| Formula | Space group | Case | Functional | Remark | Result | measured |
|---|---|---|---|---|---|---|
| Hg3 S3 Te1 Zn1 | Pm | - | MACE-MPA-0 (machine-learned potential) | - | Voigt–Reuss–Hill shear modulus 14.27 GPa; VRH-averaged elastic modulus E 38.58 GPa; Poisson's ratio (Hill) 0.352; polycrystalline P-wave velocity 3.052 km s⁻¹; aggregate shear-wave velocity VS 1.459 km s⁻¹; Debye temperature from elastic constants 161.7 K | - |
| NbAg5 | P4/mmm | on the lattice of ZrAg5 | PBEsol+DMFT | - | calculated band gap Eg 0.0 eV | - |
| Mn5Au7 | C2/m | - | r²SCAN | - | average of the 12 shortest interatomic distances from the Mn site 2.869 Å | - |
| higher manganese silicide Mn4Si7 | - | +0.8% uniaxial strain along [001] | HISS | - | calculated lowest direct band-gap energy E_dir 1.494 eV | Mn4Si7 (P-4c2): smallest direct gap = 0.9 eV (film, optical absorption) |
| double perovskite MgLa2GeO6 | - | - | TM | doubtful | reciprocal of the direction-averaged inverse hole effective mass 1.745 m₀ | - |
| Fe2 In3 | P-3m1 | - | LDA | - | average DOS within approximately ±0.2 eV of the Fermi level 0.759 states/eV per atom; spin polarisation in the vicinity of the Fermi level -58.08 %; Voigt–Reuss–Hill shear modulus 34.92 GPa; VRH-averaged elastic modulus E 94.15 GPa; elastic stiffness c11 147.5 GPa; elastic stiffness c12 112.6 GPa | - |
| C2 Ta1 Zr3 | P-3m1 | - | MACE-MPA-0 (machine-learned potential) | - | E_form -0.6 eV atom⁻¹ | - |
| chlorothiazide (C7H6ClN3O4S2) | P1 | +1% biaxial strain in the (001) plane | LDA | doubtful | reciprocal of the direction-averaged inverse hole effective mass 6.101 m₀ | - |
| Ir1 P1 Y1 | P-6m2 | - | vdW-DF2 | without LO-TO splitting | highest optical phonon frequency at Γ 301 cm⁻¹ | - |
| In3 S2 Se1 Te1 | P1 | - | LDA | - | average DOS within approximately ±0.4 eV of the Fermi level 0.236 states/eV per atom | - |
| Mn2 Ni2 Pt3 | R3m | - | PBEsol | - | E_form 0.0 eV atom⁻¹ | - |
| ordered InSe1.25S0.75 | Cm | Cm order with 44% unlike pairs | LDA | doubtful: it includes the strain energy of another functional's geometry | E_form -0.4 eV atom⁻¹ | - |
| Cd1 Pb1 S1 Te1 | R3m | - | r²SCAN | - | E_form -0.5 eV atom⁻¹ | - |
| V2Pt6B | Fm-3m | - | r²SCAN | - | unit-cell edge length a 8.059 Å; mass density 16.29 g/cc; mean NN distance 2.250 Å | - |
| Pd2 Ta3 | I4/mmm | -3% biaxial strain in the (100) plane | WC | - | calculated band gap Eg 0.0 eV | - |
| As2 Ba1 Mg2 O8 | R-3 | - | TASK | - | CBM effective mass 0.57 m₀ | - |
| Cd5Pb2Se7 | R3m | - | PET-MAD-S 1.6 (machine-learned potential) | without LO-TO splitting | highest optical phonon frequency at Γ 191 cm⁻¹ | - |
| B2 NiMn | Pm-3m | -2% uniaxial strain along [001] | HSE06 | doubtful | strain-induced change in total energy 1.878 meV/atom | - |
| ordered Mg0.2Cd0.8O | I4/m | - | MACE-MPA-0 (machine-learned potential) | - | Voigt–Reuss–Hill shear modulus 48.89 GPa; VRH-averaged elastic modulus E 129.7 GPa; elastic stiffness c11 182.3 GPa; elastic stiffness c12 93.56 GPa; elastic stiffness c13 95.58 GPa; elastic stiffness c33 189.8 GPa | - |
| Co2 Mo1 Pt1 | P4/mmm | - | r²SCAN | - | net spin moment 0.6 μ_B/atom | - |
| B1 Mg2 Pd6 | Fm-3m | - | HSEsol | - | calculated band gap Eg 0.0 eV | - |
| Ga5 Ni1 U1 | P4/mmm | - | r²SCAN | not the ground state; doubtful | largest single-site spin moment (m_max) 2.070 μB | - |
| In2 O1 Ti6 | Fm-3m | - | MACE-MPA-0 (machine-learned potential) | - | Voigt–Reuss–Hill shear modulus 43.51 GPa; VRH-averaged elastic modulus E 117.3 GPa; relative total energy (P-3m1 phase taken as zero) 14.26 meV/atom; Poisson's ratio (Hill) 0.349 | - |
| Ag1 Cl1 Rb2 | Cmcm | - | PBEsol | - | E_form -0.9 eV atom⁻¹ | - |
| Cl6 Cs1 V1 | C2/m | - | evGW@r2SCAN | - | calculated lowest direct band-gap energy E_dir 4.621 eV | - |
| Cd1 S2 Se3 Zn4 | R3m | - | HSE06 | - | unit-cell edge length a 4.013 Å; lattice parameter c 49.31 Å; mass density 4.890 g/cc; mean NN distance 2.415 Å; shortest bond length from Zn to its first coordination sphere 2.340 Å; maximum distance from Zn to its first-shell neighbors 2.466 Å | - |
| Ag2 Al1 H6 Na1 | Fm-3m | - | r²SCAN | - | reciprocal of the direction-averaged inverse hole effective mass 0.933 m₀ | - |
| Bi1 N1 Y2 | P4/nmm | +6.75% shear strain between [100] and [001] | r²SCAN | - | average DOS within approximately ±0.2 eV of the Fermi level 0.059 states/eV per atom; strain-induced change in total energy 7.726 meV/atom; shear component of the stress tensor 1.571 GPa | - |
| Cr1 Cu1 O4 | Cmcm | +1.6% uniaxial strain along [100] | HSE06 | - | net spin moment 0.2 μ_B/atom | - |
| Ga1 Ir1 Li1 Ni1 | F-43m | - | PBEsol | - | bulk modulus 174 GPa | - |
| SrCaMg4Cu4 | P-1 | - | PET-OMat-S (machine-learned potential) | - | E_form -0.1 eV atom⁻¹ | - |
| Cu2 In1 Rh1 | Pmm2 | - | HSE06 | - | average DOS within approximately ±0.2 eV of the Fermi level 0.317 states/eV per atom; Voigt–Reuss–Hill shear modulus 45.20 GPa; VRH-averaged elastic modulus E 121.3 GPa; Poisson's ratio (Hill) 0.342; polycrystalline P-wave velocity 4.396 km s⁻¹; aggregate shear-wave velocity VS 2.152 km s⁻¹ | - |